First-principles data

According to r2SCAN, calcite-type GaBO3 (R-3c) (remark: doubtful) has a harmonic mean of the directional hole effective masses of 1.429 m₀. According to SCAN, Hf2WTiO8 (C2/m) (+1.6% (010) biaxial strain, out-of-plane dimension fixed) (remark: doubtful) has a mean density of states in a window of roughly ±0.4 eV centred on E_F of 0.519 states/eV per atom. At the PBE level, ordered W0.25Mo0.75S2 (P-6m2) shows a harmonic mean of the directional hole effective masses of 0.692 m₀. According to LDA, Y2AlInN4 (Cm) has a harmonic mean of the directional hole effective masses of 0.649 m₀. At the PBEsol level, Nb2O5 (Pmmn) shows a formation enthalpy of -2.70 eV/atom. Experiment gives Nb2O5 (phase not stated) a formation enthalpy of -454 kcal/mol (298 K). At the GFN1-xTB (tight binding) level, Co6MoSi6 (P6/mmm) shows an atomic volume of 12.4 Å3/atom. At the LDA level, MgO2 (R-3m) (+1.8% shear deformation between [1-100] and [0001]) shows a strain energy E_s of 0.540 meV per atom and a shear stress of 1.026 GPa. At the PBE+U level, CsCrMo2O8 (P-3m1) shows a max. atomic spin moment m_s of 2.870 Bohr magnetons. According to PBE, ordered Mg0.2Zn0.8O (R3m) (biaxial ε_∥ = -2.25%, (0001) plane) has an a of 3.194 angstrom, a cell length c of 40.59 angstrom, a crystal density of 5.083 g/cm³, a mean NN distance of 1.979 angstrom, a min. O–1NN distance of 1.960 angstrom and a maximum distance from O to its first-shell neighbors of 1.989 angstrom. At the r2SCAN level, a 2D sheet of Bi3InSe3Te3 shows a calculated E_g (direct) of 1.260 eV. At the PBE level, Sb2AsPO8 (C2) shows an atomic volume of 16.4 Å3/atom. According to PET-MAD-S 1.6 (machine-learned potential), Cu2NiSn (Pmmn) (biaxial ε_∥ = +1.5%, (001) plane) has an atomic volume of 13.6 Å3/atom. As measured, unstrained Cu2NiSn (Fm-3m) has a volume of 13.26 Å³/atom (diffraction). At the r2SCAN level, BiOBr (Pnma) (biaxial ε_∥ = +1.5%, (001) plane) shows an a of 7.510 angstrom, a lattice constant b of 3.972 angstrom, a cell length c of 9.220 angstrom, a crystal density of 7.364 g/cm³, a mean NN distance of 2.454 angstrom and a min. Bi–1NN distance of 2.146 angstrom. Experiment gives unstrained BiOBr (P4/nmm) a density of 8.08 g/cm³ (288 K). At the PET-MAD-S 1.6 (machine-learned potential) level, NaLaAl2Ge2 (Pmm2) shows a formation enthalpy of -0.44 eV/atom. According to LAK, ScSi2NbO8 (I-4m2) (biaxial ε_∥ = -2.4%, (110) plane) has a calculated bandgap of 3.34 eV. At the PET-OMat-S+D3(BJ) (machine-learned potential) level, In2GaAs3 (Cmc21) shows a formation enthalpy of -0.20 eV/atom. According to PBEsol, Co4PtGe (P-6m2) has an atomic volume of 12.0 Å3/atom. At the LDA level, ZrTaC2 (P4/mmm) (biaxial ε_∥ = +0.8%, (001) plane) shows a mean density of states in a window of roughly ±0.2 eV centred on E_F of 0.293 states/eV per atom and a mean Fermi speed of 7.401 10⁵ m/s. At the SevenNet-0 (machine-learned potential) level, Bi2RuFeO6 (R3) (biaxial ε_∥ = -1%, (11-20) plane) shows an atomic volume of 13.0 Å3/atom. At the r2SCAN level, zincblende CdTe shows an atomic volume of 35.0 Å3/atom. In experiments on it, the volume is 34.01 Å³/atom (diffraction). According to PBE+D3(BJ), SnSe2 (Ibam) (uniaxial [100] strain of +1.5%, laterally clamped) has a calculated E_g (direct) of 1.383 eV. When unstrained SnSe2 (CdI2 type, P-3m1) is measured, the smallest direct gap is 1.97 eV (single crystal, 77 K, allowed direct transitions, optical absorption edge). At the PBE level, SnC7 (R3) shows a crystal density of 5.338 g/cm³, a mean NN distance of 1.628 angstrom, an a of 7.264 angstrom, a cell length c of 4.141 angstrom and a mean distance d_avg of the 4 nearest atoms from the C site of 1.754 angstrom. According to PBEsol, GaBP2 (P-4m2) (under 5 GPa pressure) has an atomic volume of 14.9 Å3/atom. At the GFN1-xTB (tight binding) level, In4P2AsSb (C2) shows an atomic volume of 28.6 Å3/atom.